First-principles data

## ε-indium monoselenide, nanosheet, 2 layers
PBE+D3(BJ) results
cleavage energy: 0.31 J/m^2

## Sn2Au7Cs4 in R-3m
GGA-PBEsol results
density of electronic states g(E) within roughly 0.4 eV on either side of the Fermi level: 0.265 states/eV per atom

## AgAuI2 in R3m, (11-20) slab, 4.6 Å film
PBE0@PBE results
calculated band gap: 3.26 eV

## alpha-SnS in Pnma, sheet, 1 layer
HSE06@PBE results
remark: doubtful
calculated band gap: 2.14 eV
expt.: SnS (orthorhombic monolayer, Pnma): optical gap = 1.4 eV (monolayer, UV-visible absorption)

## WNbSSe3 in Pmm2, vanadium substituting for Nb (next to 4 S and 2 Se), 1 in 4
PET-OMat-S (machine-learned potential) results
remark: doubtful: it includes the strain energy of another functional's geometry
substitutional energy: 0.73 eV

## hexagonal tantalum disilicide, (0001) slab, 11.0 Å film
GGA-PBEsol results
electron work function: 4.28 eV
expt.: TaSi2 (P6422): work function = 4.75 eV

## ordered Al0.5In0.5P0.5As0.5 in Pm
GGA-PBE results
mean atomic volume: 24.8 Å^3/atom

## BAlN2 in Pmn21
PET-MAD-S 1.6 (machine-learned potential) results
E_f: -1.20 eV atom⁻¹

## PdRh in P4/mmm, (1 1 0) slab, 7.7 Å film
GGA-PBE results
electron work function: 5.14 eV

## ordered InSe0.5S0.5 in P-3m1, nanosheet, 2 layers
PBE0 results
ionization potential (IP): 6.79 eV

## Cd12Se9Te2S in Cm
Stillinger-Weber (force field) results
mean atomic volume: 28.4 Å^3/atom

## Bi3SbSe3Te3 in Cm, nanosheet, 1 layer
PBE+D3(BJ) results
effective mass of electrons: 0.10 m₀

## barium disilicide in I41/amd, (1 1 0) slab, 5.0 Å film
r2SCAN+rVV10 results
remark: doubtful: it includes the strain energy of another functional's geometry
surface energy: 0.65 J/m^2

## B2 AlSc, Au substituting for Al, 1 in 16
r²SCAN results
substitutional energy: -0.47 eV

## WNbSe3Te in P3m1
PBE+D3(BJ) results
a: 3.391 Å
c-axis length: 13.01 Å

## ordered Sc0.5Al0.5N in R-3m
GGA-PBE results
mean atomic volume: 10.0 Å^3/atom

## cubic Sn2K2O3
HSE06@PBE results
calculated largest spacing between adjacent energy levels near the Fermi level: 1.747 eV
calculated E_LUMO − E_HOMO: 1.747 eV

## 2H-tin(IV) sulfide in P-3m1, nanosheet, 2 layers
LDA results
effective mass of electrons: 0.37 m₀

## MgZnSi2N4 in P21, C substituting for N (site 4 of 4), 12.5% C
r²SCAN results
net μ_spin per cell: 1 Bohr magnetons
largest local spin magnetic moment μ_spin: 0.355 Bohr magnetons

## Sb2Se2Te in R3m, nanosheet, 3 layers
PBE+D3(BJ) results
remark: doubtful
ionization potential (IP): 5.38 eV

## Zr2CS MAX phase in P63/mmc, (11-20) surface, 8.5 Å film
SevenNet-l3i5 (machine-learned potential) results
surface energy: 1.70 J/m^2

## Nb4WCN4 in P3m1, S substituting for N (site 2 of 4), 1 in 16
GGA-PBEsol results
density of electronic states g(E) within roughly 0.4 eV on either side of the Fermi level: 0.255 states/eV per atom

## GaAlB2N4 in P3m1
RPBE results
calculated band gap: 3.61 eV

## LaBC in I4mm, (1 0 0) slab, 6.0 Å film
LDA+SOC results
surface energy: 1.40 J/m^2

## W2TaN3 in P-62m, (10-10) slab, 17.3 Å film
GGA-PBE results
density of electronic states g(E) within roughly 0.2 eV on either side of the Fermi level: 0.481 states/eV per atom

## ordered Zr0.5Ti0.5N in R-3m, Sn substituting for Ti, 1 in 7
r²SCAN results
density of electronic states g(E) within roughly 0.4 eV on either side of the Fermi level: 0.357 states/eV per atom

## Cd6Se5S in P31m
LDA results
remark: doubtful: it includes the strain energy of another functional's geometry
energy of mixing ΔE_mix (reference states: CdSe and CdS, both in space group P63mc): 1.706 meV/atom

## cubic zinc telluride, (1 1 0) slab, 13.0 Å film
GGA-PBEsol results
calculated band gap: 1.66 eV
expt.: bulk ZnTe (F-43m): band gap = 2.26 eV

## silver indium diselenide in P3m1
GGA-PBEsol results
density of electronic states g(E) within roughly 0.2 eV on either side of the Fermi level: 0.182 states/eV per atom
G_VRH: 9.92 GPa
polycrystalline Young's modulus (Hill): 27.94 GPa
elastic stiffness constant C11: 67.38 GPa
elastic stiffness constant C12: 51.33 GPa
elastic stiffness constant C13: 36.27 GPa

## MoN in I4/mmm, (101) surface, 5.5 Å film
LDA results
remark: doubtful: it includes the strain energy of another functional's geometry
surface energy: 2.43 J/m^2

## K2SeS2 in Cmc21
PET-MAD-S 1.6 (machine-learned potential) results
E_f: -0.99 eV atom⁻¹

## ordered Bi2Se0.5Te2.5 in Pm, nanosheet, 2 layers
PBE0@PBE results
calculated min. direct gap: 1.430 eV